First-principles data

We ran DFT-LDA on MgAs2O6 in C2/m and found that its harmonic average of the effective mass of holes over crystal directions is 2.982 m_0. When Al8TiTa in P2/m is calculated with GGA-PBEsol, the DOS within ~0.4 eV of E_F is 0.551 states/eV per atom. We ran DFT-LDA on H4MnO2BrCl in Cm (remark: not the ground state; doubtful) and found that its electron effective mass m* is 2.16 m_0. When Ge substituting for Si (next to 3 Hf, 2 Si and 4 Zr) in ZrHfSi2 in P21/m (1 in 16) is calculated with GGA-PBEsol, the DOS within ~0.4 eV of E_F is 0.291 states/eV per atom. We ran GGA-PBE on a Zn dopant on a Ga site (ZnGa) (site 1 of 2) in AlGa2Sc3N6 in P3m1 (1/6 substitution) (remark: doubtful) and found that its total magnetic moment per cell is 0.987 Bohr magnetons. When the chalcopyrite CdGeAs2(110) surface (12.6 Å thin film) is calculated with GGA-PBEsol, the IP is 5.0 eV. We ran PBE+D3(BJ) on a freestanding sheet of InS in R3m (4-layer) (remark: doubtful) and found that its electron affinity χ is 4.9 eV. We ran HSE06@PBE on the cubic CaF2(111) surface (18.8 Å thin film) and found that its electron affinity χ is 1.1 eV. When S substituting for Se (site 3 of 4) in In2TeSe in P1 (1 in 8) is calculated with optB86b-vdW (remark: doubtful: it includes the strain energy of another functional's geometry), the ΔE_sub is -0.2 eV. We ran GGA-PBE on the HgCd5Se3Te3(010) surface in Cm (20.0 Å thin film) and found that its computed bandgap is 0.6 eV. We ran DFT-LDA on the (0001) surface of alpha-quartz GeO2 in P3121 (5.8 Å film) and found that its electron affinity χ is 6.5 eV. We ran GGA-PBE on a Ga dopant on a Zn site (GaZn) (site 4 of 4) in Zn4CdMgO6 in P3m1 (1/12 substitution) and found that its computed widest DOS gap near the Fermi level E_F is 0.324 eV and its computed highest occupied to lowest unoccupied eigenvalue gap is 0.000 eV. We ran GGA-PBE on the Ta2O5(010) surface in Cmmm (19.7 Å thin film) and found that its surface energy σ is 0.6 J/m2. When Sn2GeSi11C2 in Cm is calculated with MACE-MPA-0 (machine-learned potential), the E_form is 0.3 eV per atom. We ran PBE+D3(BJ) on a freestanding sheet of As2Se3 in C2/m (2-layer) and found that its electron affinity χ is 4.4 eV. When a Ga dopant on a Cd site (GaCd) (next to 6 Se) in Cd3SSe2 in P-3m1 (1/12 substitution) is calculated with GGA-PBEsol, the DOS within ~0.4 eV of E_F is 0.110 states/eV per atom. When rocksalt SnSe is calculated with r²SCAN, the maximum zone-centre vibrational frequency of the computational cell is 82.14 cm-1. We ran DFT-LDA on an O dopant on a N site (ON) (site 2 of 6) in Al5GaN6 in Cm (1/18 substitution) (remark: doubtful: it includes the strain energy of another functional's geometry) and found that its ΔE_sub is 0.4 eV. We ran SCAN on the (11-20) surface of Zn5Se4Te in R3m (8.0 Å film) (remark: doubtful: it includes the strain energy of another functional's geometry) and found that its surface energy σ is 0.4 J/m2. When the CoFeSi4(11-20) surface in R-3m (3.8 Å thin film) is calculated with MACE-MPA-0 (machine-learned potential), the surface energy σ is 1.5 J/m2. When RuCoPtNi in P4mm is calculated with GGA-PBEsol, the E_form is 0.0 eV per atom. When the B2 AlNi(110) surface (10.2 Å thin film) is calculated with GGA-PBE, the DOS within ~0.2 eV of E_F is 0.505 states/eV per atom. We ran SCAN on a neutral interstitial H atom (H_i) in α-cristobalite SiO2 in P41212 (24-atom cell, Si-rich growth conditions) (remark: doubtful: it includes the strain energy of another functional's geometry) and found that its energy of formation is 2.3 eV. We ran GGA-PBEsol on TeMoO6 in P4mm and found that its maximum zone-centre vibrational frequency of the computational cell is 955.7 cm-1. When the Zn2Th3La(110) surface in Fmm2 (9.7 Å thin film) is calculated with r²SCAN, the nearest-neighbor distance averaged over all atoms is 2.976 angstrom, the slab thickness between the outermost nuclei is 8.409 angstrom and the min. internuclear distance is 2.680 angstrom. We ran optB88-vdW on ZnMg3Si4N8 in P1 (remark: doubtful: it includes the strain energy of another functional's geometry) and found that its E_form is -1.3 eV per atom. When a neutral Si vacancy (VSi) (6-fold site) in ordered Ge0.5Si2.5N4 in R-3m (pure-element reservoirs, 28-atom supercell) is calculated with DFT-LDA (remark: doubtful: it includes the strain energy of another functional's geometry), the energy of formation is 9.7 eV. In the lab, InSe (R3m) shows a work function of 4.5 eV ((001) face, XPS secondary-electron cutoff). We ran GGA-PBE on the InSe(010) surface in Pnnm (11.1 Å thin film) and found that its work function Φ is 4.1 eV. We ran GGA-PBE on a neutral P vacancy (VP) (next to 2 Al and 2 Ga) in ordered Ga0.8Al0.2P in Imm2 (30-atom simulation cell) and found that its mean radial displacement of the defect's first coordination shell (positive outward) is -0.201 angstrom and its maximum displacement of a host atom from its unrelaxed position is 0.229 angstrom. We ran GGA-PBE on ZrW3O8 in P1 and found that its V/N is 11 A^3/atom. When As substituting for Se (site 3 of 4) in HfZr2S2Se4 in P3m1 (1 in 16) is calculated with GGA-PBE (remark: doubtful: it includes the strain energy of another functional's geometry), the ΔE_sub is 2.3 eV. When the Sb2InP3(11-20) surface in P-6m2 (4.7 Å thin film) is calculated with GGA-PBE, the nearest-neighbor distance averaged over all atoms is 2.593 angstrom, the slab thickness between the outermost nuclei is 2.914 angstrom and the min. internuclear distance is 2.591 angstrom.